Simulation summary

Task: estimate the DFT (PBEsol) result for the scandium nitride Sc2N [I4_1/amd].
Answer: ΔEf -1.36 eV/atom

Task: estimate the MACE-MPA-0 (machine-learned potential) result for AuInSn [R-3m].
Answer: elastic stiffness c44 18.69 GPa, Poisson's ratio (Voigt–Reuss–Hill average) 0.372, aggregate compressional wave velocity VP 2.965 km s⁻¹, speed of sound (shear waves, polycrystal) 1.339 km s⁻¹ and Debye temperature (elastic) 152.6 K

Task: estimate the DFT (PBEsol) result for Au2MgGeO4 [I-4] (constrained to the MgAg2GeO4 lattice).
Answer: near-Fermi-level density of states (DOS, window half-width ≈ 0.2 eV) 0.389 states/eV per atom

Task: estimate the SCAN result for copper (Cu).
Answer: V/N 11.4 Å3/atom
Experimentally, it has a volume of 11.81 Å³/atom (diffraction).

Q: What does HSE06 hybrid DFT give for CuBTeSe [Cc]?
A: The V/N is 19.2 Å3/atom.

Task: estimate the HSE06 hybrid DFT result for the Y-Fe-Zn compound Y3Fe2Zn [P4/mmm] (remark: doubtful).
Answer: elastic stiffness c44 47.84 GPa, Poisson's ratio (Voigt–Reuss–Hill average) 0.223, aggregate compressional wave velocity VP 4.622 km s⁻¹, speed of sound (shear waves, polycrystal) 2.759 km s⁻¹ and Debye temperature (elastic) 319.5 K

Q: What does HSE06 hybrid DFT give for WMo3 [Immm] (on the lattice of TiMo3) (remark: without LO-TO splitting)?
A: The highest phonon wavenumber at q = 0 (without LO–TO splitting) is 280 cm-1.

Task: estimate the r2SCAN meta-GGA result for YRhPO [P4/nmm].
Answer: near-Fermi-level density of states (DOS, window half-width ≈ 0.2 eV) 0.485 states/eV per atom